Computed values

In experiments on AlCuO2 (R-3m), the volume is 10.04 Å³/atom (diffraction). MACE-MPA-0 (machine-learned potential) predicts that AlCuO₂ (No. 99) has a mean atomic volume of 11.6 Å³/atom.

r²SCAN+D3(BJ) predicts that ordered AlSe₀.₅S₀.₅ (No. 187) (pressure: 2 GPa) has a calculated energy band gap of 1.42 eV.

SCAN gives Ti₂ZrHf₂N₅ (No. 139) an electronic density of states near the Fermi level (within about 0.2 eV) of 0.382 states/eV per atom.

DFT (PBEsol) predicts that Si₃GeN₄SeO (No. 1) (biaxial ε∥ = +0.75%, (100) plane) has a mean atomic volume of 13.2 Å³/atom.

PET-MAD-S 1.6 (machine-learned potential) predicts that HgCdSeTe (No. 160) (biaxial ε∥ = +2%, (0001) plane) has an energy difference ΔE with respect to the unstrained lattice of 5.455 meV per atom and a mean in-plane stress σ∥ (positive = tensile) of 1.387 GPa.

DFT-LDA predicts that a sheet of Ga₆Te₃SeS₂ (remark: doubtful) has an ionization potential of 5.59 eV.

DFT (PBE) predicts that Sn₂SrPbO₆ (No. 225) has a Voigt–Reuss–Hill shear modulus of 83.79 GPa, a Young's modulus (Voigt–Reuss–Hill average) of 210.6 GPa and a ΔE relative to I4̄2m of 34.02 meV per atom.

DFT (PBEsol) gives Ni₉Fe₂Mn (No. 164) a mean atomic volume of 10.7 Å³/atom.